Calculated properties

compound & space group & system & theory & remark & result & lab value \\
\hline
GeSiO4 & Cmmm & - & LDA & - & hole effective mass (harmonic mean over directions) 1.261 m_e & - \\
Au4Pb2P3Sb & Cm & +2% uniaxial strain along [100], other dimensions held & PBE & - & mean density of states in a window of roughly ±0.2 eV centred on EF 0.342 states/eV per atom & - \\
Ag2 Au2 Pd1 Sb1 & P-4m2, no. 115 & applied [110]–[001] shear of +4.5% & PBE & - & mean density of states in a window of roughly ±0.2 eV centred on EF 0.411 states/eV per atom & - \\
Bi1 O1 S2 Y1 & P4/nmm, no. 129 & - & HSE06 & doubtful: the k-points may have missed a band edge, or a crossing of bands & calculated band gap 1.22 eV & - \\
ordered In0.25Al0.75N & P3m1, no. 156 & 15 GPa & PBE+D3(BJ) & - & conduction-band effective mass 0.37 m_e & - \\
Bi2 Fe1 Mn1 O6 & R3, no. 146 & under biaxial strain of +3% in the (0001) plane, other dimensions fixed & PBEsol & - & magnetic moment 0.71 Bohr magnetons per atom & - \\
Al8 Lu1 Mn4 & I4/mmm, no. 139 & - & PBEsol & - & lattice parameter a 8.671 Å; cell length c 4.876 Å; ρ 5.532 g/cm^3; average distance from each atom to its closest neighbor 2.549 Å; minimum distance from Lu to its nearest neighbors 2.949 Å; longest Lu–neighbour distance in the first coordination sphere 3.299 Å & - \\
Ga5AlN6 & Cm & +1.6% biaxial strain in the (001) plane & PET-OMAD-S (machine-learned potential) & - & energy relative to the unstrained structure 5.886 meV per atom; ⟨σ∥⟩ (tension positive) 5.143 GPa & - \\
α-CsSnI3 & - & - & PBE & - & atomic volume 50.1 Å³/atom & CsSnI3 (Pnma): volume 43.59 Å³/atom (300 K, diffraction) \\
Mo1 O5 Sn1 & P21/m, no. 11 & (001) biaxial strain, ε = -0.8% & LDA & doubtful & hole effective mass (harmonic mean over directions) 3.075 m_e & - \\
1T-HfS2 & P-3m1, no. 164 & - & LDA & - & conduction-band effective mass 0.48 m_e & - \\
Na4RuPtSb4 & C2/m & - & r²SCAN+rVV10 & - & atomic volume 24.8 Å³/atom & - \\
ilmenite-type ZnSnO3 & R-3 & - & r2SCAN & - & total-energy difference E − E_P2/c -135.3 meV per atom & - \\
Al1 Ni1 & Pnma, no. 62 & - & PBEsol & - & mean density of states in a window of roughly ±0.2 eV centred on EF 0.368 states/eV per atom & - \\
trigonal LiNbO3 & - & relaxed from R3c & PBE & doubtful: it includes the strain energy of another functional's geometry & total-energy difference E − E_C2/m -46.15 meV per atom & - \\
ordered Zr0.75Ti0.25O2 & Amm2, no. 38 & under uniaxial strain of -1% in the [100] direction & optB88-vdW & - & conduction-band effective mass 2.39 m_e & - \\
B1 NaF & - & uniaxial strain ∥ [110]: +2%, transverse dimensions constant & vdW-DF-cx & without LO-TO splitting & highest Γ-point phonon frequency 245 cm-1 & unstrained NaF (Fm-3m): highest zone-centre phonon 250.5 cm⁻¹ \\
Cu1 Pd1 Sn8 & C222, no. 21 & - & r²SCAN+rVV10 & - & mean density of states in a window of roughly ±0.2 eV centred on EF 0.381 states/eV per atom & - \\
Mo1 Re1 S2 Se2 & - & 2D sheet, biaxial strain ε∥ = -0.75% & PBEsol & - & average distance from each atom to its closest neighbor 2.418 Å; vertical height h between the lowest and highest atoms 3.457 Å; minimum distance from Se to its nearest neighbors 2.501 Å; longest Se–neighbour distance in the first coordination sphere 2.566 Å & - \\
Zn2SeTe & P-6m2 & - & MACE-MPA-0 (machine-learned potential) & - & G_VRH 8.58 GPa; polycrystalline Young's modulus (Hill) 24.60 GPa; elastic constant C11 73.60 GPa; elastic constant C12 58.53 GPa; elastic constant C13 45.70 GPa; elastic constant C33 116.2 GPa & - \\
Ti & Fm-3m, no. 225 & - & EAM (force field) & - & G_VRH 46.54 GPa; polycrystalline Young's modulus (Hill) 121.7 GPa; elastic constant C11 143.2 GPa; elastic constant C12 86.52 GPa; elastic constant C44 64.91 GPa; νH 0.308 & Ti (P63/mmc): Young's modulus 120 GPa (typical value), Poisson's ratio 0.321 (293 K); Ti (alpha, hcp, P63/mmc): shear modulus 44 GPa (commercially pure) \\
Fe1 O3 Tl1 & R-3c, no. 167 & under biaxial strain of -3% in the (10-10) plane, other dimensions fixed & PBE & - & calculated band gap 0.00 eV & - \\
Ba1 Br2 & P-62m, no. 189 & cell parameters taken from BaCl2 & PET-OMAD-S (machine-learned potential) & - & elastic constant C44 25.38 GPa & - \\
TaMoSe4 & P-6m2 & - & PBE+D3(BJ) & - & elastic constant C33 48.55 GPa; elastic constant C44 19.48 GPa; νH 0.231 & - \\
Hf3 N5 V2 & R-3m, no. 166 & - & PBEsol & - & atomic volume 10.2 Å³/atom & - \\
Ge1 Ir1 Ni1 Si1 & Pmn21, no. 31 & - & PET-OMat-S (machine-learned potential) & - & G_VRH 70.03 GPa; polycrystalline Young's modulus (Hill) 184.1 GPa & - \\
Al1 Bi3 O6 & R3, no. 146 & - & PBE & - & formation enthalpy -1.55 eV per atom & - \\
CaF2-type PtAl2 & - & (001) biaxial strain, ε = -2% & PET-OMAD-S (machine-learned potential) & without LO-TO splitting & highest Γ-point phonon frequency 317 cm-1 & - \\
Cu8 O2 S1 Se1 & F-43m, no. 216 & (001) biaxial strain, ε = -1% & rev-vdW-DF2 & - & hole effective mass (harmonic mean over directions) 0.377 m_e & - \\
Al1 Ga1 P1 Sb1 & Pmm2, no. 25 & cell parameters taken from GaAlAsSb & PBE & - & incompressibility 44 GPa & - \\
SnSi3O8 & Cmmm & -2.4% uniaxial strain along [001] & LDA & - & calculated band gap 3.93 eV & - \\
GaB5N3P3 & P-6m2 & at 0.5 GPa & GLLB-SC & - & calculated minimum direct band gap 0.989 eV & - \\